At the PET-OMat-S (machine-learned potential) level, monoclinic RbKCu4Cl4I2 (Pm) (+1.5% (100) biaxial strain) shows a strain-induced change in total energy of 0.719 meV per atom and an average of the two in-plane principal stresses (tension taken as positive) of 0.249 GPa.

According to r2SCANh, monoclinic thallium calcium manganese telluride Tl2CaMn2Te4 (C2/m) has a theoretical VBM–CBM gap of 2.1 eV.

At the r²SCAN level, monoclinic silver zinc scandium sulfide Ag2ZnSc2S5 (Cm) shows a formation energy per atom of -1.2 eV atom⁻¹.

At the HSE level, cubic SrCaFeSnO6 (F-43m) shows a theoretical VBM–CBM gap of 0.0 eV.

According to EAM (force field), monoclinic Cu-Al compound CuAl6 (C2/m) (pressure: 15 GPa) has a cell volume per atom of 14 Å³/atom.

At the PET-OMAD-S+D3(BJ) (machine-learned potential) level, trigonal calcium aluminum telluride Ca2Al2Te5 (P-3m1) (+1.6% (0001) biaxial strain) shows a strain-induced change in total energy of 3.280 meV per atom and an average of the two in-plane principal stresses (tension taken as positive) of 1.040 GPa.

According to HSE, cubic Pd-Cd compound Pd3Cd7 (Im-3m) has a theoretical VBM–CBM gap of 0.0 eV.

According to SevenNet-l3i5+D3(BJ) (machine-learned potential), rhombohedral Ge2S3H2 (R-3) (remark: doubtful: it relaxed to a cell whose proportions differ from the given one's by over 8%) has a cell volume per atom of 20 Å³/atom.

According to GW (G₀W₀@PBE), cinnabar-type HgSe (P3221) (at 1 GPa) has a theoretical minimum direct energy gap of 1.276 eV. In the lab, HgSe (F-43m) at ambient pressure shows a band gap of 0.0 eV (zero-gap material).

At the HSE level, tetragonal AgCuMgSiS4 (I-4) shows a formation energy per atom of -0.8 eV atom⁻¹.

According to PET-MAD-S 1.6 (machine-learned potential), monoclinic copper cadmium aluminum telluride CuCdAlTe3 (Cm) has a cell volume per atom of 30 Å³/atom.

At the GGA-PBEsol level, tetragonal AlGeTaO6 (P42nm) (uniaxial strain ∥ [001]: +3%) shows a reciprocal of the direction-averaged inverse hole effective mass of 1.569 m_0, a strain-induced change in total energy of 10.53 meV per atom and a uniaxial stress (tension positive) of 11.26 GPa.

At the r²SCAN level, TiNi6Ge6 (P6/mmm) shows a magnetic moment per atom of 0.1 μB per atom.

At the GGA-PBEsol level, triclinic copper platinum fluoride CuPtF6 (P-1) shows a lattice parameter a of 4.959 Å, a unit cell dimension b of 4.964 Å, a lattice constant c of 9.573 Å, a mass per unit volume of 6.287 g cm⁻³ and an avg. NN distance r_NN of 1.939 Å. In the lab, CuPtF6 (P-1) shows a = 4.952, b = 4.985, c = 9.624 Å (single crystal, X-ray diffraction, on the paper's own axes).

According to LC-ωPBE, PbS (P63mc) has a theoretical VBM–CBM gap of 4.8 eV. In the lab, PbS (phase not stated) shows a band gap of 0.41 eV (bulk crystal).

At the GGA-PBEsol level, HfNb3Co8Al4 (Pm-3m) shows a magnetic moment per atom of 0.4 μB per atom.